P substituting for C in TiTaC2 in R-3m (1 in 14) was studied in DFT-PBEsol, where its a equals 3.132 Å, its lattice constant c equals 15.29 Å, its average distance from the dopant site to its 6 nearest neighbors equals 2.362 Å and its per-atom volume change ΔV/V0 equals 3.285 %. HfTiN in Cmmm, orthorhombic was studied in DFT-PBEsol, where its a equals 6.951 Å, its b equals 7.488 Å, its lattice constant c equals 3.121 Å, its ρ_calc equals 9.828 g/cm3, its mean nearest-neighbour distance equals 2.119 Å and its minimum nearest-neighbour distance equals 2.085 Å. Within DFT-PBEsol, Al2PSb in P3m1 is found to have an a of 4.097 Å and a lattice constant c of 6.766 Å. Within DFT-r2SCAN, a Sb dopant on a Ta site (Sb_Ta) in TaNbN in P31m, trigonal (doped with 11.1% antimony) is found to have an a of 5.344 Å, a lattice constant c of 4.970 Å, an average distance from the dopant site to its 3 nearest neighbors of 2.476 Å and a per-atom volume change ΔV/V0 of 1.625 %. InAlZnO4 in R3m, rhombohedral was studied in DFT-PBE, where its a equals 3.294 Å, its lattice constant c equals 25.96 Å, its ρ_calc equals 5.537 g/cm3, its mean nearest-neighbour distance equals 1.969 Å and its average bond length from Al to its 5 closest atoms equals 1.900 Å. Measurements on YOCl (P4/nmm) find a = 3.908, c = 6.605 Å. Within DFT-PBE, tetragonal yttrium oxide chloride in P4/nmm, tetragonal is found to have an a of 3.909 Å, a lattice constant c of 6.756 Å, a ρ_calc of 4.514 g/cm3, a mean nearest-neighbour distance of 2.532 Å and an average bond length from Cl to its 18 closest atoms of 3.364 Å. A Ga dopant on a Sn site (Ga_Sn) in Mg2SnSiO6 in R3, rhombohedral (1 of 4 replaced) was studied in DFT-r2SCAN, where its a equals 5.002 Å, its lattice constant c equals 13.61 Å, its average distance from the dopant site to its 6 nearest neighbors equals 2.005 Å and its per-atom volume change ΔV/V0 equals -1.214 %. In substituting for Ga (site 3 of 5) in Ga5AlAs6 in P3m1 (1 in 15) was studied in DFT-PBEsol, where its a equals 4.024 Å, its lattice constant c equals 19.90 Å, its average distance from the dopant site to its 4 nearest neighbors equals 2.599 Å and its per-atom volume change ΔV/V0 equals 1.122 %. InAl2P2As in P3m1, trigonal was studied in DFT-PBEsol, where its a equals 4.003 Å and its lattice constant c equals 9.865 Å. In the lab, MgF2 (P42/mnm) shows a density of 3.148 g/cm³ (theoretical density). Within DFT-r2SCAN, MgF2 (magnesium difluoride) in Pa-3, cubic is found to have an a of 4.918 Å, a ρ_calc of 3.479 g/cm3, a mean nearest-neighbour distance of 2.009 Å and a minimum nearest-neighbour distance of 2.009 Å. Within DFT-PBEsol, ordered Cd0.5Zn0.5O in P3m1, trigonal is found to have an a of 3.384 Å and a lattice constant c of 11.25 Å. As measured, CdCr2Se4 (Fd-3m) has a = 10.721 Å (spinel) and a density of 5.68 g/cm³ (spinel). spinel cadmium selenochromite was studied in DFT-PBEsol, where its a equals 10.68 Å, its ρ_calc equals 5.800 g/cm3, its mean nearest-neighbour distance equals 2.528 Å and its average bond length from Cd to its 4 closest atoms equals 2.599 Å. A N dopant on a C site (N_C) (site 6 of 6) in SnSi5C6 in P3m1, trigonal (1 of 24 replaced) was studied in DFT (LDA), where its a equals 3.142 Å, its lattice constant c equals 15.47 Å, its average distance from the dopant site to its 4 nearest neighbors equals 1.938 Å and its per-atom volume change ΔV/V0 equals -0.339 %. Within DFT-PBE, ordered Ga0.75Al0.25N in Cm, monoclinic is found to have an a of 10.58 Å, a b of 3.191 Å and a lattice constant c of 11.05 Å. Within DFT-PBE, P substituting for O in rutile GeO2 in P42/mnm (1 in 16) is found to have an a of 4.641 Å, a lattice constant c of 2.955 Å, an average distance from the dopant site to its 3 nearest neighbors of 2.217 Å and a per-atom volume change ΔV/V0 of 8.425 %. P substituting for C in TiZrCN in R3m (1 in 7) was studied in DFT-r2SCAN, where its a equals 3.211 Å, its lattice constant c equals 15.63 Å, its average distance from the dopant site to its 6 nearest neighbors equals 2.427 Å and its per-atom volume change ΔV/V0 equals 3.515 %. Cl substituting for C in HfTaC2 in R-3m (25% Cl) was studied in DFT (LDA), where its a equals 3.189 Å, its lattice constant c equals 17.91 Å and its per-atom volume change ΔV/V0 equals 15.81 %. Within rev-vdW-DF2, a Ga dopant on a Fe site (Ga_Fe) in CdI2-type ferrous iodide (1 of 8 replaced) is found to have an a of 3.990 Å, a lattice constant c of 6.627 Å, an average distance from the dopant site to its 6 nearest neighbors of 2.864 Å and a per-atom volume change ΔV/V0 of 1.514 %. Within rVV10, a sheet of Bi2In2As3Br3 is found to have an a of 4.179 Å, a b of 7.008 Å and a z_max − z_min of the atomic positions of 7.650 Å. NbW2CrP2 in P4mm, tetragonal was studied in DFT-PBE, where its a equals 3.182 Å, its lattice constant c equals 8.660 Å, its ρ_calc equals 10.88 g/cm3, its mean nearest-neighbour distance equals 2.531 Å and its minimum nearest-neighbour distance equals 2.482 Å. Within DFT-PBEsol, HfZrN2 in P4/nmm is found to have an a of 3.197 Å and a lattice constant c of 9.050 Å. An Al dopant on a Sn site (Al_Sn) (next to 3 Se) in ordered SnS0.5Se0.5 in Pmn21, orthorhombic (doped with 25% aluminum) was studied in rVV10, where its a equals 3.893 Å, its b equals 10.72 Å, its lattice constant c equals 5.137 Å, its average distance from the dopant site to its 3 nearest neighbors equals 2.427 Å and its per-atom volume change ΔV/V0 equals -2.478 %. Within DFT-PBEsol, Au substituting for Co (site 4 of 4) in Co8GeSi7 in R3 (1 in 16) is found to have an a of 6.273 Å, a lattice constant c of 15.52 Å, an average distance from the dopant site to its 13 nearest neighbors of 2.624 Å and a per-atom volume change ΔV/V0 of 2.774 %. Bi substituting for S in Se3S in P31 (1 in 9) was studied in DFT-PBEsol, where its a equals 8.185 Å, its lattice constant c equals 4.977 Å, its average distance from the dopant site to its 2 nearest neighbors equals 2.760 Å and its per-atom volume change ΔV/V0 equals 1.150 %. A Ga dopant on a Ge site (Ga_Ge) (site 3 of 3) in ordered Sn0.25Ge0.375Si0.375 in P3m1, trigonal (1 of 12 replaced) was studied in DFT-PBEsol, where its a equals 4.078 Å, its lattice constant c equals 13.54 Å, its average distance from the dopant site to its 4 nearest neighbors equals 2.521 Å and its per-atom volume change ΔV/V0 equals -0.357 %. PtCu4 in R-3m, rhombohedral was studied in DFT (LDA), where its a equals 2.594 Å and its lattice constant c equals 30.73 Å. A Sn dopant on a Ga site (Sn_Ga) (site 1 of 2) in InGa2As3 in Cm, monoclinic (12.5% tin-substituted, +0.8% equibiaxial strain in (10-10) ∥ cubic {211}) was studied in DFT-PBEsol, where its a equals 7.205 Å, its b equals 4.137 Å, its lattice constant c equals 10.17 Å, its average distance from the dopant site to its 4 nearest neighbors equals 2.651 Å and its per-atom volume change ΔV/V0 equals 2.023 %. Experimentally, NbN (P-6m2) has a = 2.95, c = 2.772 Å (WC type, N-deficient, NbN0.80-NbN0.90). Experimentally, NbN (B1 (NaCl), Fm-3m) has a density of 8.43 g/cm³. WC-type niobium mononitride in P-6m2, hexagonal was studied in DFT-r2SCAN, where its a equals 2.953 Å, its lattice constant c equals 2.876 Å, its ρ_calc equals 8.173 g/cm3, its mean nearest-neighbour distance equals 2.230 Å and its minimum nearest-neighbour distance equals 2.230 Å. Within DFT-PBEsol, As substituting for P in CaCd2P2 in P-3m1 (1 in 12) is found to have an a of 4.256 Å, a lattice constant c of 6.942 Å, an average distance from the dopant site to its 7 nearest neighbors of 2.824 Å and a per-atom volume change ΔV/V0 of 0.684 %. In experiments on TiZn3 (Pm-3m), a = 3.94 Å (cubic). Within DFT-PBEsol, L12 TiZn3 in Pm-3m, cubic is found to have an a of 3.850 Å, a ρ_calc of 7.098 g/cm3, a mean nearest-neighbour distance of 2.723 Å and a minimum nearest-neighbour distance of 2.723 Å. Within DFT-PBEsol, a Pb dopant on a Ga site (Pb_Ga) in In2GaP2Sb in P3m1, trigonal (1 of 4 replaced) is found to have an a of 4.254 Å, a lattice constant c of 10.40 Å, an average distance from the dopant site to its 4 nearest neighbors of 2.749 Å and a per-atom volume change ΔV/V0 of 3.054 %. Within PBE+D3(BJ), Hf3ZrS6Se2 in Cm, monoclinic is found to have an a of 24.21 Å, a b of 3.640 Å and a lattice constant c of 6.303 Å.